Simulation summary

| Formula | Space group | System | Method | Remark | Result | experiment |
|---|---|---|---|---|---|---|
| NaLaZr2O6 | Cm | - | LDA | - | lowest zone-center optical phonon frequency (negative if imaginary) -83.27 1/cm | - |
| NiHg4 | Im-3m | - | PBEsol | - | lowest zone-center optical phonon frequency (negative if imaginary) 35.89 1/cm | - |
| epsilon-In2S3 | - | - | PBE | - | lowest zone-center optical phonon frequency (negative if imaginary) 58.36 1/cm | - |
| ZrSnSe4 | No. 164 | - | LDA | - | lowest zone-center optical phonon frequency (negative if imaginary) 27.95 1/cm | - |
| BaAl2B2O7 | No. 155 | +1.5% isotropic strain within the (0001) plane | PBEsol | - | lowest zone-center optical phonon frequency (negative if imaginary) 43.13 1/cm; average ε_∞ 2.537; static refractive index n(0) averaged over directions 1.593; birefringence n_∥ − n_⊥ relative to the optic axis -0.101 | unstrained BaAl2B2O7 (R32): electronic permittivity = 2.46 (in the basal plane, square of the refractive index at the longest measured wavelength) |
| HfMo2N3 | No. 187 | - | SevenNet-l3i5 (machine-learned potential) | - | lowest zone-center optical phonon frequency (negative if imaginary) 47.13 1/cm | - |
| PbSi2N4 | Pm | - | GFN1-xTB (tight binding) | - | lowest zone-center optical phonon frequency (negative if imaginary) 54.46 1/cm | - |
| HfZr3O8 | Immm | - | SevenNet-l3i5+D3(BJ) (machine-learned potential) | - | lowest zone-center optical phonon frequency (negative if imaginary) 69.71 1/cm | - |
| tetragonal HfO2 | - | -3.6% isotropic strain within the (100) plane | PET-MAD-S 1.6 (machine-learned potential) | - | lowest zone-center optical phonon frequency (negative if imaginary) -98.59 1/cm | - |
| NiSi2 | Fm-3m | +2.25% shear strain between [001] and [110] | GFN1-xTB (tight binding) | - | lowest zone-center optical phonon frequency (negative if imaginary) 171.5 1/cm | - |
| tetragonal LiInO2 | - | +2% strain along [001], no Poisson relaxation | PBEsol | - | lowest zone-center optical phonon frequency (negative if imaginary) 124.0 1/cm | - |
| HfTaNiSi2 | No. 119 | - | SevenNet-l3i5 (machine-learned potential) | - | lowest zone-center optical phonon frequency (negative if imaginary) -68.02 1/cm | - |
| C | Fd-3m | +3.6% biaxial strain in the (001) plane, other dimensions held | PBE | - | lowest zone-center optical phonon frequency (negative if imaginary) 1211 1/cm | - |
| β-GaS | - | +4.5% isotropic strain within the (0001) plane | PET-OMAD-S+D3(BJ) (machine-learned potential) | - | lowest zone-center optical phonon frequency (negative if imaginary) 28.48 1/cm | - |
| CsYCr2O6 | No. 123 | - | PET-OMat-S (machine-learned potential) | - | lowest zone-center optical phonon frequency (negative if imaginary) -130.6 1/cm | - |
| KTaS3 | R3m | - | PET-OMAD-S (machine-learned potential) | doubtful | lowest zone-center optical phonon frequency (negative if imaginary) 59.72 1/cm | - |